formula, space group, case, method, remark, result, observed
HfZr2N3, Cmcm, "(001) biaxial strain, ε = -2%", PBEsol, -, "near-Fermi-level density of states (DOS, window half-width ≈ 0.4 eV) 0.294 states/eV per atom; E_strain 20.97 meV/atom; mean biaxial stress (tension positive) -14.99 GPa", -
A15 Zr3Sn, -, -, WC, -, "near-Fermi-level density of states (DOS, window half-width ≈ 0.2 eV) 1.383 states/eV per atom", -
K2TaVO6, Fm-3m, -, PBEsol, -, theoretical min. direct gap 0.659 eV, -
GeSiO4, I-4, -, r2SCAN, -, arithmetic mean of the Voigt and Reuss shear moduli 25.01 GPa; E_Hill 57.89 GPa; stiffness matrix element C11 72.97 GPa; stiffness matrix element C12 -18.97 GPa; stiffness matrix element C13 22.30 GPa, -
Pb2HfSnO6, Pmm2, -, mBJ, doubtful, CBM effective mass 0.47 m₀, -
AgMnO2, Cmcm, +1% biaxial strain in the (001) plane, PBEsol, -, magnetic moment 0.99 μB per atom, -
hcp Zn, P6_3/mmc, 4 GPa, PBEsol, -, cell volume per atom 13.6 Å³/atom, Zn (P63/mmc) at ambient pressure: volume 15.21 Å³/atom (diffraction)
Ba4HfZrTi2O12, I4/mmm, +1% biaxial strain in the (001) plane, PBEsol, -, E_strain 2.789 meV/atom; mean biaxial stress (tension positive) 3.469 GPa, -
In3P2As, Pmm2, "(001) biaxial strain, ε = -1%", PET-OMat-S+D3(BJ) (machine-learned potential), -, cell volume per atom 26.3 Å³/atom, -
Pb4S2SeTe, P2/m, "-1.5% biaxial strain in the (001) plane, other dimensions held", HSE06, -, theoretical band gap 0.38 eV, -
rock-salt TiN, -, -, PBEsol, -, incompressibility 302 GPa, bulk modulus 318 GPa (rock-salt)
Ge2CTe6, C222, -, PBE, -, cell volume per atom 41.6 Å³/atom, -
K2NiF4-type Ba2SnO4, -, -, HSE06@PBE, -, theoretical min. direct gap 4.385 eV, -
trigonal Y2O2S, -, -, PBEsol, -, CBM effective mass 0.65 m₀, -
ScAsSe2Te, -, two-dimensional crystal, HSE06, doubtful, electron affinity 4.92 eV, -
TiTaSi2, Pmm2, -, PET-MAD-S 1.6 (machine-learned potential), -, arithmetic mean of the Voigt and Reuss shear moduli 75.45 GPa; E_Hill 193.0 GPa, -
MgCdZn2O4, P3m1, -, mBJ, -, theoretical min. direct gap 1.842 eV, -
hexagonal Mg2Ni, P6222, -1% uniaxial strain along [0001], PET-OMat-S (machine-learned potential), -, cell volume per atom 16.9 Å³/atom, unstrained Mg2Ni (P6222): volume 17.25 Å³/atom (diffraction)
Co, Fm-3m, -, r2SCAN, -, incompressibility 214 GPa, bulk modulus 187 GPa (fcc)
Pb2HfZrO6, P4/mmm, -, PBE, doubtful, CBM effective mass 0.28 m₀, -
Ni2CuInBi, P3m1, on the lattice of Ni2AuInBi, PBEsol, -, theoretical band gap 0.00 eV, -
Co4B3, C2/c, 7.5 GPa, PBEsol, -, magnetic moment 0.11 μB per atom, -
InAl2BSb4, R3m, -, r2SCAN+D3(BJ)-ATM, -, formation enthalpy 0.08 eV/atom, -
MgPbO2, P4mm, -, vdW-DF-cx, doubtful: it relaxed to a cell whose proportions differ from the given one's by over 8%, reciprocal of the direction-averaged inverse hole effective mass 0.801 m₀; arithmetic mean of the Voigt and Reuss shear moduli 19.16 GPa; E_Hill 49.68 GPa; stiffness matrix element C11 118.2 GPa; stiffness matrix element C12 108.0 GPa, -